Formula	Symmetry	System	Functional	Result	measured
rhombohedral Pt3CuAl4	R3	-	r²SCAN	lattice parameter a 6.853 Å; unit cell dimension c 8.415 Å	-
hexagonal TiNbB4	P6/mmm	phosphorus substituting for boron, 1 in 16	PBEsol	lattice parameter a 3.095 Å; unit cell dimension c 6.522 Å; ⟨dNN⟩ (dopant site, 3-fold coordination) 1.900 Å; relative variation of the volume per atom 3.387 %	-
m-zirconia	-	-	PBE	lattice parameter a 5.190 Å; b 5.242 Å; unit cell dimension c 5.378 Å	a = 5.148, b = 5.203, c = 5.316 Å (on the paper's own axes)
rutile magnesium fluoride	-	antimony substituting for magnesium, 1 in 8	PBEsol	lattice parameter a 4.696 Å; unit cell dimension c 3.200 Å; ⟨dNN⟩ (dopant site, 6-fold coordination) 2.311 Å; relative variation of the volume per atom 7.935 %	-